[DFT-PBE] orthorhombic LaTaO4, biaxially strained by -2.4% in the (001) plane: lattice parameter a = 3.877 Å, unit cell dimension b = 14.63 Å, lattice parameter c = 5.809 Å, mass per unit volume = 7.737 g/cm3, average nearest-neighbor distance ⟨d_NN⟩ = 2.025 Å, d_min(Ta–first shell) = 1.900 Å; vs lab value: LaTaO4 (Cmc21): a = 3.948, b = 14.688, c = 5.679 Å (diffraction, on the paper's own axes)
[MACE-MPA-0 (machine-learned potential)] RuNi3SiGe3 (Pm, #6): average volume per atom = 13.7 Å³ per atom
[DFT-PBEsol] diamond (C): compression modulus = 435 GPa; vs lab value: bulk modulus = 442 GPa (cubic, 298 K)
[PET-OMAD-S (machine-learned potential)] Pb2SnTiO6 (P4mm, #99), -2% uniaxial strain parallel to [100]: average volume per atom = 13.1 Å³ per atom
[DFT-r2SCAN] HgGa2S4 (Ama2), +2.4% biaxial strain in the (001) plane: average volume per atom = 23.4 Å³ per atom; vs lab value: unstrained HgGa2S4 (I-4): volume = 22.21 Å³/atom (diffraction)
[DFT (LDA)] ε-CoSi, biaxially strained by -0.5% in the (001) plane: strain energy per atom = 0.733 meV atom⁻¹, average in-plane stress (tensile positive) = -2.298 GPa
[DFT (LDA)] PbPd2O3 (Cmmm, #65): ΔH_f = -0.71 eV per atom
[DFT-PBEsol] ordered In0.5Ga0.5P0.5Sb0.5 (Pmm2, #25), biaxially strained by -1.6% in the (010) plane: lattice parameter a = 4.119 Å, unit cell dimension b = 4.300 Å, lattice parameter c = 5.933 Å, mass per unit volume = 5.330 g/cm3, average nearest-neighbor distance ⟨d_NN⟩ = 2.499 Å, d_min(Sb–first shell) = 2.609 Å
[PET-OMat-S (machine-learned potential)] Mn3Co3Pt2 (P-4m2, #115): ΔH_f = -0.09 eV per atom
[MACE-MPA-0 (machine-learned potential)] InGaSe2 (I222), +1% uniaxial strain along [010], other dimensions held: strain energy per atom = 0.361 meV atom⁻¹, uniaxial stress (tension positive) = 0.425 GPa
[DFT-r2SCAN] ordered In0.5GaAl0.5O3 (R3, #146), +3% uniaxial strain parallel to [0001]: theoretical lowest direct bandgap = 3.292 eV
[DFT-r2SCAN] GeSb2Se4, nanosheet, uniaxial strain of +1% in the sheet plane, transverse to the shortest primitive vector (remark: doubtful): electron affinity χ = 4.74 eV